{"compound": "WC-type NbN", "space_group": "P-6m2", "system": "at 3 GPa", "method": "AM05", "atomic volume [Å3/atom]": 10.7, "lab value": "NbN (P-6m2) at ambient pressure: volume 10.44 Å³/atom (diffraction)"}
{"compound": "TiNbAl2", "space_group": "P4/mmm", "method": "PET-OMat-S (machine-learned potential)", "atomic volume [Å3/atom]": 16.6}
{"compound": "Ba2SrWO6", "space_group": "R-3", "system": "+1% uniaxial deformation along [0001]", "method": "r2SCAN", "atomic volume [Å3/atom]": 16.0}
{"compound": "Sr2ZrTiO6", "space_group": "Pmm2", "system": "pressurized to 2 GPa", "method": "rigid-ion Morse (force field)", "remark": "doubtful", "atomic volume [Å3/atom]": 13.2}